Calculated properties

formula; symmetry; functional; average volume per atom [Å³/atom]; observed
intermetallic BaTl2; Imma; r2SCAN; 34.3; -
Cs2Al2As2O7; Imm2; r2SCAN; 18.9; -
BiScBr6; R-3; r²SCAN+rVV10; 30.6; -
CaPtSn; Pnma; r2SCAN; 22.4; -
lead uranate (PbUO4); R-3m; BEEF-vdW; 14.7; -
CaAlSiH; P3m1; r²SCAN+rVV10; 17.3; -
lead hexathiohypodiphosphate (Pb2P2S6); P2_1/c; r²SCAN+rVV10; 23.2; -
lithium vanadium gold hydride (Li2V8Au3H7); I4mm; PBEsol; 9.6; -
cotunnite-type CaCl2; Pnma; HSE06; 24.0; CaCl2 (Pnnm): volume 28.09 Å³/atom (diffraction)
silver selenate (Ag2SeO4); P31m; rev-vdW-DF2; 22.1; Ag2SeO4 (Fddd): volume 14.60 Å³/atom (diffraction)
CdZnGe2O6; R-3; r2SCAN; 10.6; -
SrAu2Ge2; I4/mmm; r2SCAN; 21.4; volume 21.05 Å³/atom (diffraction)